When NbMnC in P-62m (on the lattice of HfMnC) is calculated with rSCAN, the density of states N(E) averaged over approximately E_F ± 0.2 eV is 0.631 states/eV per atom.

We ran LDA on Al₂CoFe in P4/mmm (P4/mmm order with 67% unlike pairs) and found that its V/N is 11.0 Å3/atom.

We ran HSE06 on F₂H₄MnO₂ in C2/m (on the lattice of H4CuO2F2) and found that its magnetic moment is 0.56 μB per atom.

We ran r2SCAN on BGaN₂ in P4̄m2 (+2% uniaxial strain along [110], other dimensions held) (remark: doubtful: the result may have an error that comes from the set-up or the analysis) and found that its hole effective mass (harmonic mean over directions) is 0.550 m_e.

We ran HSE06 on Cu₃Si in Fm3̄m and found that its V/N is 12.1 Å3/atom.

When LaRuSi₂ in Cmcm is calculated with rev-vdW-DF2, the calculated bandgap energy is 0.00 eV.

We ran WC on Ca2YS3 in P-3m1 and found that its density of states N(E) averaged over approximately E_F ± 0.2 eV is 0.226 states/eV per atom.

When an ultrathin sheet of S₃Sb₄Se₃ is calculated with r2SCAN (remark: doubtful), the conduction band minimum below the vacuum level is 4.36 eV.

We ran HSE06 on Ge3Si2C in P3m1 (+1.5% shear strain between [11-20] and [0001]) and found that its density of states N(E) averaged over approximately E_F ± 0.2 eV is 0.061 states/eV per atom.

When Sb4TeSe3Cl4 in P3m1 (-1.6% biaxial strain in the (0001) plane) is calculated with HSE06+D3, the out-of-plane strain ε_⊥ for the (0001) orientation is 1.295 %.

We ran BLYP on Ag3TlTiS4 in P-43m and found that its V/N is 29.3 Å3/atom.

We ran PBEsol on PtTe in P6₃/mmc and found that its V/N is 21.4 Å3/atom. When it is measured, the volume is 19.93 Å³/atom (diffraction).